Calculations on La2CuAg2 (space group Amm2) with r2SCAN meta-GGA yield a volume of 24.6 Å3/atom.
Calculations on MnRh5Ga4 (space group P4/mmm) with r2SCAN meta-GGA yield a volume of 13.6 Å3/atom.
Calculations on Pb3Ho2Sn3S12 (space group Pmc21) with r2SCAN meta-GGA yield a volume of 23.1 Å3/atom.
With r2SCAN meta-GGA, we obtain for YNi4 (space group C2/m) a volume of 13.5 Å3/atom.
With r2SCAN meta-GGA, we obtain for La2Cu5Al12 (space group R-3m) a volume of 16.6 Å3/atom.
Calculations on Cs$_{2}$Rb$_{3}$F$_{5}$ (space group C2/m) with r2SCAN meta-GGA yield a volume of 24.6 Å3/atom.
With r2SCAN+rVV10, we obtain for Ag$_{3}$SbI$_{2}$Cl$_{6}$ (space group C2/m) a volume of 27.1 Å3/atom.
With r2SCAN meta-GGA, we obtain for Sc$_{4}$Zr$_{2}$N$_{3}$S$_{3}$ (space group C2/c) a volume of 14.5 Å3/atom.
With r2SCAN+rVV10, we obtain for Ba2BiSe4 (space group Pbam) a volume of 32.7 Å3/atom.
With r2SCAN meta-GGA, we obtain for HfTi$_{2}$Nb$_{2}$ (space group P2$_{1}$/m) a volume of 18.6 Å3/atom.
Calculations on TiNi (space group Pnma) with r2SCAN meta-GGA yield a volume of 13.4 Å3/atom. Experiment gives TiNi (P21/m) a volume of 13.70 Å³/atom (diffraction).
With r2SCAN+rVV10, we obtain for PuSnAsO (space group R$\bar{3}$m) a volume of 22.1 Å3/atom.